DFT results

ordered In₀.₂₅Ga₀.₇₅As (#8) (46% unlike-species pairs, Cm ordering) was studied in GGA-PBEsol, where its cell volume per atom equals 24.2 Å3/atom.

Within SevenNet-0 (machine-learned potential), ReWO₆ (#123) ((001) in-plane biaxial strain of -2.4%) is found to have a cell volume per atom of 13.4 Å3/atom.

In the lab, unstrained SnCa3O (Pm-3m) shows a volume of 22.59 Å³/atom (diffraction). Within GGA-PBEsol, antiperovskite SnCa₃O (#221) ((001) in-plane biaxial strain of +0.75%) is found to have a cell volume per atom of 22.1 Å3/atom.

TiVCN (#160) (under uniaxial strain of -1% in the [0001] direction) was studied in GFN1-xTB (tight binding), where its cell volume per atom equals 8.7 Å3/atom.

HfNbCN (R3m) (-0.5% uniaxial strain along [0001]) was studied in GGA-PBEsol, where its cell volume per atom equals 11.2 Å3/atom.

Measurements on ZnAg (Pm-3m) find a volume of 15.72 Å³/atom (diffraction). beta′-ZnAg (#221) was studied in GGA-PBEsol, where its cell volume per atom equals 15.1 Å3/atom.

Within GGA-PBE, AlGaPSb (#160) is found to have a cell volume per atom of 25.6 Å3/atom.

Within MACE-MPA-0+D3(BJ) (machine-learned potential), InTlP₂ (#160) ((11-20) in-plane biaxial strain of -2%) is found to have a cell volume per atom of 26.0 Å3/atom.

Experimentally, NbO2 (I41/a) has a volume of 11.68 Å³/atom (diffraction). Within TPSS, rutile NbO₂ is found to have a cell volume per atom of 12.3 Å3/atom.

As measured, PbZrO3 (Pbam) has a volume of 14.27 Å³/atom (100 K, diffraction). Within GGA-PBE, rhombohedral PbZrO3 (R3m) is found to have a cell volume per atom of 15.1 Å3/atom.

Within GGA-PBEsol, hexagonal Co₂Ge (at 5 GPa) is found to have a cell volume per atom of 10.9 Å3/atom.

RuPdGeSi (P21) was studied in r²SCAN, where its cell volume per atom equals 14.0 Å3/atom.

AlCu₃Ni₂ (#6) ((001) in-plane biaxial strain of +1.2%) was studied in GGA-PBE, where its cell volume per atom equals 12.2 Å3/atom.

Experiment gives NiAgO2 (R-3m) a volume of 11.45 Å³/atom (diffraction). 2H-NiAgO₂ (#194) was studied in LDA+U, where its cell volume per atom equals 10.6 Å3/atom.

Al₆Pt₃Co (#156) was studied in GGA-PBEsol, where its cell volume per atom equals 15.2 Å3/atom.

AgNiBiBr (R3m) (at 4.5 GPa) was studied in PET-OMAD-S (machine-learned potential), where its cell volume per atom equals 20.6 Å3/atom.

Within GGA-PBE, TaSbO5 (Cmcm) is found to have a cell volume per atom of 14.3 Å3/atom.

Within GFN1-xTB (tight binding), SnSi₅Ge₆ (#5) (under uniaxial strain of +2% in the [010] direction) is found to have a cell volume per atom of 23.9 Å3/atom.

Within vdW-DF, ReZrSe₃Te (#156) (at 6 GPa) is found to have a cell volume per atom of 23.6 Å3/atom.

Within r²SCAN, AlW₂Ti₂C₃ (#156) ((0001) in-plane biaxial strain of +1.5%) is found to have a cell volume per atom of 12.2 Å3/atom.

SnSi₃C₂Ge₂ (#25) ((001) in-plane biaxial strain of +2%) was studied in r²SCAN, where its cell volume per atom equals 17.0 Å3/atom.

Within GFN1-xTB (tight binding), LiAg3Cl4 (P-43m) is found to have a cell volume per atom of 24.6 Å3/atom.

In the lab, Ag (Fm-3m) shows a volume of 17.06 Å³/atom (diffraction). Within PET-MAD-S 1.6 (machine-learned potential), Ag (Fm-3m) is found to have a cell volume per atom of 17.5 Å3/atom.

Within PET-OMAD-S+D3(BJ) (machine-learned potential), HgZnS2 (P63mc) (+1.5% uniaxial strain along [1-100]) is found to have a cell volume per atom of 21.5 Å3/atom.